Within r2SCAN, of the electrons alone, at long wavelengths, KBe4As3 in P4/mmm is found to have a double refraction of 0.454. orthorhombic IrAsS in #31 was studied in r2SCAN+rVV10, where its atomic volume equals 16.8 Å^3/atom. tetragonal In10Pb3Te3 in #123 was studied in r2SCAN+rVV10, from the Fermi surface, where its direction-averaged plasma frequency equals 5.20 eV. Within r²SCAN, pyrite-type PtP2 in #205 is found to have a total magnetic moment per atom of 0.00 Bohr magnetons per atom. Within r2SCAN+rVV10, triclinic ZnP5S3 in #2 is found to have an E_form of -0.26 eV atom⁻¹. Within r²SCAN, orthorhombic Nd3NbO7 in #20 is found to have a bulk elastic modulus of 137 GPa. KAg3S2 in P-3m1 (element: K) was studied in r²SCAN, where its lowest r2SCAN phonon frequency among zone-center optical and cell-doubling modes equals 24 1/cm. rhombohedral Li5OsIrSi3 in #160 was studied in r²SCAN, where its mass density equals 5.68 g/cm3, its signed distance to the hull of all other phases (positive above) equals 54 meV atom⁻¹ and its DOS at the Fermi level equals 0.18 per eV per atom. monoclinic LaBN in #12 was studied in r²SCAN, where its atomic volume equals 14.9 Å^3/atom. Within r2SCAN+rVV10, orthorhombic CuVO3 in #69 is found to have a static k value of 10.5. Within r2SCAN+rVV10, tetragonal Tl2CdSe2 in #122 (remark: without LO-TO splitting) is found to have a top zone-centre optical mode of 169 1/cm. GaPH2Br2 in Imm2 was studied in a learned potential, harmonic, on a structure that the potential relaxed and DFT didn't, where its MLIP-predicted lowest ω_opt(Γ) (< 0 if imaginary) equals 47 1/cm, its maximum phonon frequency at Γ from a machine-learned interatomic potential (no NAC) equals 2491 1/cm, its phonon ω_min over cell-doubling q (ML potential, < 0 if imaginary) equals 19 1/cm, its frequency of the most unstable phonon mode with a machine-learned interatomic potential (negative, or 0 if all modes are stable) equals 0 1/cm, its maximum phonon frequency (machine-learning potential) equals 2492 1/cm and its MLIP-predicted mean phonon wavenumber equals 528 1/cm. Within r2SCAN+rVV10, monoclinic ZnIn2S4 in #11 is found to have a CBM effective mass of 0.20 m_e. tetragonal Hf4RuPd in #123 was studied in GGA-PBE, where its mass density equals 13.33 g/cm3, its signed distance to the hull of all other phases (positive above) equals 37 meV atom⁻¹, its energy of cohesion equals 6.49 eV atom⁻¹ and its DOS at the Fermi level equals 0.87 per eV per atom. cubic Ba3BiO in #221 was studied in r²SCAN, where its mass density equals 6.54 g/cm3, its signed distance to the hull of all other phases (positive above) equals 46 meV atom⁻¹, its energy of cohesion equals 3.95 eV atom⁻¹ and its DOS at the Fermi level equals 0.55 per eV per atom. Within r²SCAN, orthorhombic ordered Sc0.2In0.8N in #36 is found to have a mass density of 6.22 g/cm3, a signed distance to the hull of all other phases (positive above) of 62 meV atom⁻¹ and an energy of cohesion of 4.21 eV atom⁻¹. As measured, LiAlO2 (I41/amd) has a density of 3.51 g/cm³ (δ). tetragonal LiAlO2 in #141 was studied in r²SCAN, where its mass density equals 3.51 g/cm3 and its signed distance to the hull of all other phases (positive above) equals 32 meV atom⁻¹. trigonal Ba3CaIr2O9 in #164 was studied in r²SCAN, where its mass density equals 7.73 g/cm3, its signed distance to the hull of all other phases (positive above) equals 2 meV atom⁻¹, its energy of cohesion equals 5.40 eV atom⁻¹ and its DOS at the Fermi level equals 0.16 per eV per atom. Within r²SCAN, BaUO2Br6 in P1 is found to have a total magnetic moment per atom of 0.00 Bohr magnetons per atom. Within r²SCAN, rhombohedral ordered Na0.5Li2.5Sn in #160 is found to have a minimum plasma energy over polarizations of 4.32 eV, a total solar absorptance of a smooth, flat surface of 40 %, a Q_LSP (−ε′/ε″) at 633 nm of 0.37, a spectral reflectance at 633 nm of 28 %, a difference in reflectivity between polarization directions at a wavelength of 633 nm of 3 points and a plasma frequency anisotropy ωp,mid/ωp,max along the principal axes of 1. ScZr2NbGa2 in P-3m1 was studied in r²SCAN, where its total magnetic moment per atom equals 0.00 Bohr magnetons per atom. Within r²SCAN, trigonal Lu3Ru3GeAs2 in #156 is found to have an atomic volume of 21.1 Å^3/atom. monoclinic NaGaBrCl3 in #8 was studied in r²SCAN, where its electronic part of the relative permittivity (εel) equals 2.76. Within r2SCAN+rVV10, monoclinic LiY2Ru2I3 in #11 is found to have an E_form of -0.96 eV atom⁻¹. Within r2SCAN+rVV10, trigonal NaCaScBr6 in #149 is found to have an E_form of -2.03 eV atom⁻¹. rhombohedral LaAuAl4Ge2 in #166 was studied in GGA-PBEsol, where its phonon-limited resistivity along the most conductive direction at room temperature equals 14.27 μΩ-cm, its resistivity anisotropy ρ_max/ρ_min equals 3.96, its phonon-limited electrical resistivity at 77 K from the Ziman formula equals 2.70 μΩ-cm, its temperature coefficient of resistivity (TCR) due to electron-phonon scattering at room temperature equals 0.37 % per K, its Drude scattering time τ at room temperature equals 18.9 fs and its unscreened plasma energy ħω_p calculated with the PBEsol functional equals 3.69 eV. Experimentally, SrGe3 (I4/mmm) has a band gap of 0 eV (a metal, no gap). hexagonal SrGe3 in #194 was studied in r²SCAN, where its calculated bandgap energy equals 0.00 eV. In experiments on SbI3 (R-3), the band gap is 2.2 eV. Within HSE, rhombohedral SbI3 in R-3 is found to have a calculated bandgap energy of 2.62 eV. Within r2SCAN+rVV10, hexagonal TlScSe2 in #194 is found to have a total magnetic moment per atom of 0.00 Bohr magnetons per atom. Within r²SCAN, trigonal Y2PI2 in #164 is found to have a minimum over directions of the r2SCAN phonon-limited resistivity ρ at room temperature of 24.79 μΩ-cm, a ρ_max/ρ_min over crystal directions in r2SCAN of 53.49, a ρph(77 K) from Ziman's formula with r2SCAN of 5.81 μΩ-cm, a temperature coefficient of the phonon-limited resistivity at room temperature in r2SCAN of 0.365 % per K, a Drude relaxation time at room temperature (r2SCAN) of 14.5 fs and a Drude plasma frequency calculated with r2SCAN of 3.02 eV. monoclinic Ca2LaNbN4 in #8 was studied in r²SCAN, where its E_form equals -1.27 eV atom⁻¹. Within r²SCAN, trigonal Rh2Te3 in #162 (remark: the magnetic order is undecided) is found to have a total magnetic moment per atom of 0.03 Bohr magnetons per atom.